First-principles data

beta-trisilicon tetranitride, +2% uniaxial strain along [0001] | HSE06 hybrid DFT | calculated E$_{g}$^dir: 5.681 eV; vs experiment: unstrained Si3N4 (cubic spinel, Fd-3m): band gap 4.8 eV (powder, soft X-ray absorption and emission spectroscopy)
Ge$_{5}$Si$_{9}$ (R3m) | DFT (PBEsol) | calculated E$_{g}$^dir: 0.751 eV
tin(IV) oxide (P6$_{2}$22) | B3LYP | calculated E$_{g}$^dir: 3.942 eV; vs experiment: SnO2 (tetragonal, P42/mnm): band gap 3.54 eV (300 K)
AlNO4 (P3221) | mBJ | calculated E$_{g}$^dir: 7.974 eV